When Ba₂CuO₂Br [R-3m] is calculated with PET-OMAD-S (machine-learned potential), the volume per atom is 26 Å3/atom. In experiments on it, the volume is 25.94 Å³/atom (diffraction).